Simulation summary

compound; symmetry; system; functional; theoretical smallest direct gap [eV]; measured
In2Ga3AlN6; P3m1; -; HSE06@PBE; 1.622; -
In4Si3O12; I-43d; at the lattice parameters of Bi4Si3O12; DFT (LDA); 0.756; -
BaSrTi2O6; Amm2; biaxially strained by +1% in the (010) plane; DFT-HSE06; 3.844; BaSrTi2O6 (alloy, Pm-3m): smallest direct gap = 3.96 eV (film, optical transmittance)
Mg2Cd4S3Te3; P3m1; -; DFT-PBEsol; 0.296; -
ZrCl2; -; two-dimensional structure; DFT (LDA); 0.550; -
In2SeS; -; two-dimensional structure; HSE06@PBE; 2.641; -
γ-MgH2; -; relaxed from Pca21; DFT (LDA); 3.423; -
Pb5SeTe4; I4/mmm; -; DFT-HSE06; 0.775; -
Ga2InN3; P-3m1; -; DFT-PBEsol; 1.062; -
MgZn3SSe3; Pm; -; DFT-r2SCAN; 2.178; -
Y2CoAgBi2; R3m; -; TASK; 0.543; -
Ca8Sb4OH2; I4/mmm; -; DFT-PBEsol; 0.767; -
InGa3O6; Cm; +1.5% uniaxial deformation along [010]; PBE+D3(BJ); 1.537; In0.5Ga1.5O3 (alloy, monoclinic beta-Ga2O3 type (dominant), C2/m): band gap = 4.55 eV (film)
Hf2SnO6; P-3m1; -; DFT-PBE; 3.167; -
BaCaTi2O6; P4/mmm; -1% uniaxial deformation along [001]; PW91; 1.942; -
Ga2Al2PAs3; P-4m2; -; GW (G0W0@PBEsol); 1.758; -